| compound | symmetry | system | functional | remark | result | experimental value |
|---|---|---|---|---|---|---|
| monoclinic SrPbHgO2ICl | Cm, monoclinic | - | HSE | - | density 6.478 g/cm³; mean distance to the nearest neighbour 2.490 Å; lattice constant b 4.056 Å; lattice constant c 8.636 Å; β of the conventional cell 122.4 ° | - |
| tetragonal BaAuZn2Si | I4mm, tetragonal | - | PET-OMat-S (machine-learned potential) | without LO-TO splitting | top optical phonon 237 cm⁻¹ | - |
| tetragonal Ru2CuAl | P4mm, tetragonal | - | r²SCAN | - | density 9.355 g/cm³; mean distance to the nearest neighbour 2.532 Å; lattice constant a 2.858 Å; lattice constant c 6.361 Å; mean distance from the Ru site to its 13 nearest neighbours 2.718 Å | - |
| cubic NiSnGe | F-43m, cubic | - | GGA-PBEsol | - | volume 17.6 Å³ per atom | - |
| rhombohedral SnInSeS | R3m, rhombohedral | - | BEEF-vdW | - | density of states within about 0.2 eV of the Fermi level 0.683 states/eV per atom; mean Fermi velocity 4.161 10⁵ m/s | - |
| trigonal Ga4Al2AsSb5 | P3m1, trigonal | - | HSE | - | energy of formation -0.28 eV per atom | - |
| tetragonal Na2TlNbO4 | I-42m, tetragonal | -2% equibiaxial strain in (001) | HSE | - | calculated smallest direct gap 4.624 eV | - |
| rhombohedral GeTe | - | shear strain of +2.25% between the [0001] and [1-100] directions | HSE | - | mean distance to the nearest neighbour 2.804 Å; shortest distance from Ge to its first shell of neighbours 2.804 Å; longest distance from Ge to its first shell of neighbours 3.333 Å | - |
| KAlSiO4 | I-4 | - | HSE06+BSE | - | binding energy of the lowest direct exciton 1.087 eV; refractive index at 589 nm with excitons 1.593 | KAlSiO4 (amorphous): refractive index = 1.508 (at 589 nm) |
| orthorhombic TiNiGe | Pnma, orthorhombic | -2% [010] uniaxial strain | r²SCAN | - | energy relative to the unstrained cell 3.209 meV/atom; uniaxial stress, positive in tension -3.688 GPa | - |
| tetragonal BaMgPF | P4/nmm, tetragonal | - | r²SCAN | - | energy of formation -2.31 eV per atom | - |
| rhombohedral BaIrGa2 | R-3m, rhombohedral | - | PET-OMat-S (machine-learned potential) | - | elastic constant C44 19.67 GPa; Poisson's ratio (Hill average) 0.331; longitudinal speed of sound in a polycrystal 3.408 km/s; transverse speed of sound in a polycrystal 1.711 km/s; elastic Debye temperature 197.6 K | - |
| HgPb3S2Te2 | Cm | - | HISS | - | volume 33.5 Å³ per atom | - |
| TiO2 | Pmmn | - | GGA-PBEsol | doubtful | lattice constant c 6.268 Å; mean distance from the Ti site to its 7 nearest neighbours 2.130 Å | - |
| tetragonal Cd2ZnSe2Te | I-4m2, tetragonal | - | r²SCAN | without LO-TO splitting | top optical phonon 190 cm⁻¹ | - |
| tetragonal InAl2P2As | I-4m2, tetragonal | - | GFN1-xTB (tight binding) | - | elastic constant C44 37.71 GPa; Poisson's ratio (Hill average) 0.323; Vickers hardness (empirical estimate) 4.166 GPa; longitudinal speed of sound in a polycrystal 5.343 km/s; transverse speed of sound in a polycrystal 2.731 km/s; elastic Debye temperature 320.9 K | - |
| orthorhombic Zr3Sn | Pmmn, orthorhombic | - | r2SCAN+D3(BJ) | - | energy of formation -0.42 eV per atom | - |
| hexagonal MoGaB4 | P6/mmm, hexagonal | - | MACE-MPA-0 (machine-learned potential) | - | lowest optical phonon at the zone centre (negative if imaginary) 54.41 cm⁻¹ | - |
| monoclinic Pb7Sn3 | C2/m, monoclinic | - | PET-OMat-S (machine-learned potential) | - | volume 30.9 Å³ per atom | - |
| monoclinic Ac4Se3STe2 | Cm, monoclinic | uniaxial [010] strain of +1%, laterally clamped | r²SCAN | - | energy relative to the unstrained cell 0.796 meV/atom; uniaxial stress, positive in tension 0.722 GPa | - |
| triclinic Zr2TaNb5Se12 | P1, triclinic | - | MACE-MPA-0+D3(BJ) (machine-learned potential) | - | bulk modulus 51 GPa | - |
| orthorhombic HfTaWMo | Pmmm, orthorhombic | - | r²SCAN | without LO-TO splitting | top optical phonon 206 cm⁻¹ | - |
| 8H-SiC | P6_3mc, hexagonal | at p = 2.5 GPa | r²SCAN | - | lowest optical phonon at the zone centre (negative if imaginary) 115.4 cm⁻¹; mean lattice thermal conductivity at 300 K 368.0 W/(m K); lattice thermal conductivity across the c axis at 300 K 415.2 W/(m K); lattice thermal conductivity along the c axis at 300 K 273.6 W/(m K); mean lattice thermal conductivity at 300 K with a single isotope of each element 419.6 W/(m K) | SiC (4H, P63mc) at ambient pressure: thermal conductivity = 345 W/(m K) (single crystal, along c, 300 K, semi-insulating); SiC (6H, P63mc) at ambient pressure: thermal conductivity = 4.9 W/(cm K) (in the basal plane, 298 K); SiC (hexagonal (listed as wurtzite), P63mc) at ambient pressure: thermal conductivity = 4.9 W/(cm K) |
| BAl6N6As | R3m | - | GGA-PBEsol | without LO-TO splitting | top optical phonon 1099 cm⁻¹ | - |
| CaIn2S3O | Cm | - | r²SCAN | - | lowest optical phonon at the zone centre (negative if imaginary) 77.04 cm⁻¹; mean electronic relative permittivity 5.252; long-wavelength refractive index (mean over directions) 2.292 | - |
| tetragonal TiSi5Mo2Ru4 | I4/mmm, tetragonal | - | r2SCAN+SOC | - | density of states within about 0.4 eV of the Fermi level 0.478 states/eV per atom | - |
| chalcopyrite AgGaSe2 | I-42d | - | B3LYP | - | volume 26.5 Å³ per atom | volume = 24.42 Å³/atom (diffraction) |
| tetragonal Rb2MoF4Br2 | I4/mmm, tetragonal | - | r²SCAN | doubtful: two programs disagree under PBEsol | lattice constant c 8.985 Å | - |
| monoclinic Cd2Si2PSbAs2 | C2, monoclinic | - | r2SCAN+SOC | - | calculated band gap 0.90 eV | - |
| tetragonal PdNi2Al | P4/mmm, tetragonal | - | PBEsol+DMFT | - | calculated band gap 0.00 eV | - |
| monoclinic Pb2Zn2Se3Te | Pm, monoclinic | - | PET-OMAD-S (machine-learned potential) | - | shear modulus (Hill average) 15.74 GPa; Young's modulus (Hill average) 41.80 GPa; Poisson's ratio (Hill average) 0.328; longitudinal speed of sound in a polycrystal 3.019 km/s; transverse speed of sound in a polycrystal 1.527 km/s; elastic Debye temperature 167.9 K | - |
| gray antimony (Sb) | - | +1% equibiaxial strain in (11-20) | GGA-PBEsol | - | energy relative to the unstrained cell 1.432 meV/atom; mean in-plane stress, positive in tension 0.815 GPa | - |